Computed values

Crystal & Space group & Case & Method & Remark & Result & expt. \\
\hline
Ca6PtO8 & Fm-3m & neutral Li interstitial, 30-atom cell & DFT (r2SCAN) & - & net spin moment of the cell 0.999 μB; largest spin moment on one atom 0.546 μB; median energy of the optical transitions 7.791 eV & - \\
NaAuS2O8 & P21/c & neutral Na vacancy, 48-atom cell & r²SCAN+D3(BJ)-ATM & - & net spin moment of the cell 0.997 μB; largest spin moment on one atom 0.050 μB & - \\
Ni2Co & Immm, #71 & - & DFT-PBEsol & - & volume 10.4 Å³ per atom & - \\
TiCr2 & Fd-3m & Sb substituting for Cr, 1 in 16 & DFT-PBEsol & - & density of states within about 0.4 eV of the Fermi level 0.804 states/eV per atom & - \\
β-Nb2C & P-31m & (11-20) surface, 8.1 Å film & hybrid DFT (HSE06) & - & density of states within about 0.2 eV of the Fermi level 0.465 states/eV per atom & - \\
GaIn3N2As2 & Amm2, #38 & neutral point defect V_In (site 1 of 2), calculated in a cell of 32 atoms & DFT (r2SCAN) & - & density of states within about 0.4 eV of the Fermi level 0.279 states/eV per atom & - \\
C40 vanadium digermanide & P6_422, #181 & - & RPA@r²SCAN & - & formation energy -0.18 eV per atom & - \\
Mo6PtAl & P-4m2 & neutral Pt vacancy, 32-atom cell & r²SCAN+SOC & - & density of states within about 0.4 eV of the Fermi level 0.696 states/eV per atom & - \\
PdY2Ge(110) surface & P2_1/m, #11 & 10.0-Å-thick slab & MGGAC & - & theoretical band gap 0.00 eV & - \\
Zn2YGe2(110) surface & Cmcm, #63 & 7.8-Å-thick slab & HSEsol & doubtful: it includes the strain energy of another functional's geometry & surface energy 1.29 J/m² & - \\
SrAg2S2 & P-3m1 & (0001) surface, 20.7 Å film & DFT (LDA) & doubtful: it includes the strain energy of another functional's geometry & surface energy 0.47 J/m² & - \\
PbNaCsF6 & P312, #149 & neutral point defect F_i, calculated in a cell of 27 atoms & evGW0@r²SCAN & - & theoretical widest gap near the Fermi level 7.937 eV; theoretical gap between filled and empty levels 7.937 eV & - \\
LiCuAg2Cl4 & I-42m & - & hybrid DFT (HSE06) & - & reflectance at 589 nm 7.888 %; refractive index at 589 nm 1.781; extinction coefficient at 589 nm 0.000; refractive index at 193 nm 2.007; extinction coefficient at 193 nm 0.250 & - \\
Cd2Si2P3As & C2, #5 & - & DFT-PBEsol & - & volume 21.6 Å³ per atom & - \\
Gd2S3-type scandium oxide & - & - & hybrid DFT (HSE06) & - & volume 10.3 Å³ per atom & Sc2O3 (Ia-3): volume = 11.92 Å³/atom (diffraction) \\
Sr2Pd & I4/mmm & Li substituting for Pd, 1 in 9 & DFT (r2SCAN) & - & density of states within about 0.4 eV of the Fermi level 0.670 states/eV per atom & - \\
In4AuTi5(110) surface & P4/mmm, #123 & 8.3-Å-thick slab & DFT (r2SCAN) & - & density of states within about 0.2 eV of the Fermi level 1.174 states/eV per atom & - \\
cubic double perovskite BiLuBa2O6 & - & neutral point defect V_Ba, relative to the pure elements, supercell of 30 atoms & hybrid DFT (HSE06) & doubtful: it includes the strain energy of another functional's geometry & formation energy 10.67 eV & - \\
CuMgCa & Pbcm, #57 & neutral point defect Ca_i, relative to the pure elements, supercell of 24 atoms & r²SCAN+D3(BJ)-ATM & - & formation energy 2.44 eV & - \\
AlZnFe2 & I4/mmm, #139 & neutral point defect Fe_Al, relative to the pure elements, supercell of 36 atoms & PET-OMat-S (machine-learned potential) & - & formation energy 0.66 eV & - \\
Y2Pd2Au & P4/mbm & (100) surface, 3.7 Å film & rMS-RPBEl & doubtful & density of states within about 0.2 eV of the Fermi level 0.970 states/eV per atom & - \\
Sr3MgAg8 & Cm & neutral Sr interstitial, 36-atom cell, from the pure elements & r²SCAN+D3(BJ) & doubtful: it includes the strain energy of another functional's geometry & formation energy 0.76 eV & - \\
Cd3PCl3 & Pm, #6 & point defect As_P, site fraction 1/4 & r²SCAN+rVV10 & - & substitution energy 0.05 eV & - \\
InSr2As2 & Cc, #9 & neutral point defect V_In, relative to the pure elements, supercell of 30 atoms & DFT-PBEsol & - & formation energy -0.24 eV & - \\
PdTi2Si2 & P4/mbm, #127 & neutral point defect Pd_Ti, relative to the pure elements, supercell of 30 atoms & DFT (LDA) & doubtful: it includes the strain energy of another functional's geometry & formation energy 1.18 eV & - \\
chalcopyrite cadmium silicon arsenide & I-42d, #122 & point defect Ge_As, site fraction 1/16 & PET-OMat-S (machine-learned potential) & - & substitution energy 0.77 eV & - \\
europium hydride bromide & P4/nmm, #129 & - & DFT (r2SCAN) & - & theoretical widest gap near the Fermi level 0.677 eV; theoretical gap between filled and empty levels 0.677 eV & - \\
Nb5Ir7 & Pmm2 & neutral Nb vacancy (site 3 of 3), 24-atom cell, Ir-rich & DFT-PBEsol & - & formation energy 2.23 eV & - \\
CdAg2SiTe4 & Fmm2, #42 & - & DFT-PBEsol & - & volume 30.6 Å³ per atom & - \\
CsAu2P & Cmcm & (010) surface, 21.6 Å film & hybrid DFT (HSE06) & - & electron affinity 1.84 eV & - \\
LaPdAs & P63/mmc & (11-20) surface, 6.5 Å film & hybrid DFT (HSE06) & - & theoretical smallest direct gap 0.353 eV & - \\
Sn3Cu2AuPd6 & Pmmm, #47 & - & r²SCAN+D3(BJ)-ATM & - & density of states within about 0.4 eV of the Fermi level 0.402 states/eV per atom & - \\